formula & symmetry & system & measured & method & remark & result \\
\hline
C & - & sheet, +1.2% biaxial strain in its plane & - & HSE06 & doubtful & workfunction 4.40 eV \\
AlGeSiO6 & P2 & (001) biaxial strain, ε_∥ = +1.6%, ε_⊥ = 0 & - & PET-OMAD-S (machine-learned potential) & - & strain energy 5.066 meV atom⁻¹; avg. in-plane stress (+ = tension) 3.113 GPa \\
AlOCl & - & freestanding sheet & - & HSEsol & - & theoretical direct band gap 7.516 eV \\
CoMn2Nb3B & Fd-3m & - & - & PBE & - & ΔH_f -0.15 eV atom⁻¹ \\
MoWGeSi3 & Amm2 & - & - & PBEsol & - & ΔH_f -0.41 eV atom⁻¹ \\
NiZnO2 & R-3m & - & - & PBEsol & - & net magnetization 0.50 μB/atom \\
orthorhombic perovskite NbRbO3 & - & - & volume = 13.63 Å³/atom (300 K, diffraction) & r²SCAN & - & average volume per atom 13.8 Å^3/atom \\
Ga3AlP2As2 & Pm & -0.8% biaxial strain in the (001) plane & - & PBE & - & strain energy 1.446 meV atom⁻¹; avg. in-plane stress (+ = tension) -1.263 GPa \\
rock-salt ZnO & Fm-3m & +2% uniaxial strain along [110] & unstrained ZnO (adamantine, P63mc): band gap = 3.3 eV (300 K) & WC & - & theoretical band-gap energy 0.77 eV \\
ordered Mg0.5Zn0.5O & R-3m & ε_biax = -1% in the (0001) plane & Mg0.5Zn0.5O (alloy, P63mc): band gap = 4.5 eV (film) & WC & - & theoretical band-gap energy 2.41 eV \\
WSSe & R3m & - & - & PBE+D3(BJ) & - & elastic stiffness constant C33 62.59 GPa; elastic stiffness constant C44 23.98 GPa; Poisson's ratio from the Hill-averaged bulk and shear moduli 0.198 \\
Li8SiO6 & P63cm & - & - & HSE06 & - & theoretical band-gap energy 6.73 eV \\
cubic TiSrO3 & - & ε_biax = -0.5% in the (001) plane & unstrained TiSrO3 (isometric, Pm-3m): density = 5.13 g/cm³ (single crystal) & PBE & - & ρ_calc 5.011 g/cc; nearest-neighbor distance averaged over all atoms 2.126 angstrom; d_min(O–first shell) 1.961 angstrom; longest center-to-vertex distance in the O coordination polyhedron 1.977 angstrom; strain perpendicular to the (001) plane 0.319 % \\
AgLiClBr & P4/mmm & ε_biax = -1.2% in the (100) plane & - & PBE+D3 & without LO-TO splitting & highest-frequency Γ mode without LO–TO splitting 167 1/cm \\
CoSc6Te2 & P-62m & uniaxially strained by -1% along [0001] & - & PBE & - & theoretical band-gap energy 0.00 eV \\
CdI2-type MgBr2 & P-3m1 & - & - & SevenNet-0+D3(BJ) (machine-learned potential) & - & elastic stiffness constant C44 3.67 GPa; Poisson's ratio from the Hill-averaged bulk and shear moduli 0.268 \\